Computed values

Al3NiPt2Zr2Hf (Ima2, No. 46) | SevenNet-l3i5 (machine-learned potential) | formation energy -0.93 eV/atom
Sc3Ga (I4/mmm) | SevenNet-0 (machine-learned potential) (remark: doubtful: it relaxed to a cell whose proportions differ from the given one's by over 8%) | formation energy -0.34 eV/atom
CdInTlGeTe4 (I222, No. 23) | r2SCAN meta-GGA | hole mass (harmonic mean over directions) 0.482 m_e
double perovskite TaAlSr2O6 (Fm-3m, No. 225) | DFT (PBEsol) | electron effective mass 0.76 m_e
AuNiBa4 (C2/m, No. 12) | HSE06 hybrid DFT | volume 47.9 Å³/atom
C4Se6 (P21/c) | HSE06+BSE | median energy of the optical transitions 4.592 eV
Ge6Se5Te (C2/m, No. 12), -1% [010] uniaxial strain | r2SCAN meta-GGA | volume 23.6 Å³/atom
Bi2FeSrO6 (R3, No. 146), up-up-down spin configuration | HSE06 hybrid DFT (remark: doubtful: the k-mesh, or the interpolation on it, may be too coarse) | energy relative to the parallel start -0.761 meV per Fe atom
B-type Sc2O3 (C2/m, No. 12), at p = 1.5 GPa | PET-OMat-S (machine-learned potential) | volume 11.3 Å³/atom [observed: Sc2O3 (Ia-3) at ambient pressure: volume = 11.92 Å³/atom (diffraction)]
ZrTiN2 (C2/m, No. 12), -0.8% [010] uniaxial strain | r2SCAN meta-GGA | lattice constant a 13.71 Å | lattice constant b 3.100 Å | lattice constant c 6.269 Å | density 6.419 g/cm³ | mean distance to the nearest neighbour 2.166 Å | shortest distance from Zr to its first shell of neighbours 2.222 Å
AlPt2SrGe (P4/nmm, No. 129) | HLE17 | density of states within about 0.2 eV of the Fermi level 0.515 states/eV per atom
Cs2SiCl5Br (I4mm) | DFT (PBEsol) | bulk modulus 12 GPa
Zn3Co (I4/mmm, No. 139), in the CoNi3 lattice | r2SCAN meta-GGA | magnetic moment 0.27 μB/atom
Zn3Cd2MgTe6 (Cm, No. 8) | vdW-DF-C09 | calculated band gap 1.01 eV
Sn4Si7C (Pm, No. 6) | DFT (PBEsol) | volume 22.1 Å³/atom
Hf2SiGeO8 (Cmmm, No. 65) | DFT (PBEsol) (remark: without LO-TO splitting) | highest zone-center phonon 827 cm-1
MnAs2O6 (P-31m, No. 162), up-up-down spin configuration | LDA (VWN)+U | largest spin moment on one atom 4.549 μB | energy relative to the parallel start -5.380 meV per Mn atom
ZrAgNO (P4/mmm, No. 123) | optB88-vdW | density of states within about 0.2 eV of the Fermi level 0.236 states/eV per atom | mean Fermi velocity 6.038 10⁵ m/s
AlIn2TeSe2 (Cm, No. 8) | HSE06+D3 | volume 30.5 Å³/atom
SnMnTl2Te4 (I-42m, No. 121) | HSEsol | largest spin moment on one atom 4.476 μB
Mg4HgS5 (R-3m) | r2SCAN meta-GGA | hole mass (harmonic mean over directions) 0.680 m_e
C20H10N4S2 (P-1), at 1 GPa | B3LYP | calculated band gap 1.48 eV
Cs2Cu2ZrTe4 (P2), C222 order with 50% unlike pairs | PET-OMAD-S (machine-learned potential) | energy relative to the C222 order with 100% unlike pairs 60.41 meV/atom
Al2CaSrO5 (Cm, No. 8) | HSE06 hybrid DFT | calculated smallest direct gap 4.924 eV | median energy of the optical transitions 11.93 eV